DFT results

compound & symmetry & case & method & cell volume per atom [Å³/atom] & measured \\
\hline
TaPd₂Ni & P4/mmm & (001)-plane biaxial strain: -3.6% & HSE06 hybrid DFT & 13.8 & - \\
Zn₂SiGeSe₆ & R3 & +1.5% strain applied along the [0001] axis & r2SCAN+D3(BJ) & 22.1 & - \\
Hf₂C & P-3m1 & - & r2SCAN-L & 16.4 & - \\
InGa₂As₃ & C222₁ & - & PET-OMat-S (machine-learned potential) & 25.7 & - \\
Nb₃Ru & Pm-3n & - & WC & 16.6 & - \\
WPtAgAl & F-43m & - & WC & 15.3 & - \\
Ca₂FeCo₃Si₂P₂ & C2 & (001)-plane biaxial strain: +1.2% & HSE06 hybrid DFT & 14.4 & - \\
BeRuTi₂ & P4/mmm & - & GGA-PBEsol & 13.5 & - \\
D03 triiron silicide & - & -0.8% strain applied along the [001] axis & DFT-LDA & 10.2 & unstrained Fe3Si (Fm-3m): volume = 11.34 Å³/atom (diffraction) \\
CoSn₄ & Ccce & - & r2SCAN meta-GGA & 22.2 & - \\
NaSr₂InI₂Br₄ & P1 & - & GGA-PBEsol & 38.0 & - \\
ScAlTa2O8 & Cmmm & - & MS1 & 11.2 & - \\
ZrNbZn & I4mm & - & HSE06 hybrid DFT & 18.4 & - \\
Nb₅Pd & Cmmm & (010)-plane biaxial strain: +2% & HSE06 hybrid DFT & 17.6 & - \\
Al₂RuGa₃ & R-3m & - & PET-OMat-S (machine-learned potential) & 16.2 & - \\
La₄SnP & P4/mmm & - & PET-MAD-S 1.6 (machine-learned potential) & 32.7 & - \\
Ba₂RhPd & R3m & +1.5% strain applied along the [1-100] axis & PET-OMAD-S (machine-learned potential) & 37.2 & - \\
skutterudite cobalt triantimonide & - & pressure: 1 GPa & HSE06 hybrid DFT & 22.5 & CoSb3 (Im-3) at ambient pressure: volume = 23.05 Å³/atom (diffraction) \\
Sn9Si & R3m & - & GFN1-xTB (tight binding) & 32.9 & - \\
ZnHgO₂ & C2/c & - & r2SCAN meta-GGA & 13.2 & - \\
InGaTe₂ & I4/mcm & - & HSE06 hybrid DFT & 30.7 & - \\
beta-dimagnesium silicide & - & - & N12 & 19.9 & volume = 21.22 Å³/atom (diffraction) \\
β-aluminium titanate & - & -2% strain applied along the [001] axis & r2SCAN meta-GGA & 10.0 & - \\
cadmium silicon diphosphide chalcopyrite & - & - & TPSS & 21.5 & - \\
rhombohedral ZnIn2S4 & R3m & +0.5% biaxial strain in the (0001) plane & PET-OMAD-S+D3(BJ) (machine-learned potential) & 21.8 & unstrained ZnIn2S4 (R3m): volume = 22.65 Å³/atom (diffraction) \\
Ca6S5Se & C2/m & -1% uniaxial strain along [100] & GGA-PBEsol & 22.7 & - \\
aluminium sulphide & R-3c & pressure: 4 GPa & PET-MAD-S 1.6 (machine-learned potential) & 16.7 & - \\
Al2NP & Pmn21 & - & GGA-PBEsol & 14.6 & - \\
MgSc₂Au & Fm-3m & - & GGA-PBEsol & 20.0 & - \\
Li2SiS3 & Cc & - & r2SCAN+D3(BJ) & 19.1 & - \\
stannite CCdTS & - & - & MS-PBEl & 21.6 & - \\
WRuIr2 & P4/mmm & - & vdW-DF-cx & 14.3 & - \\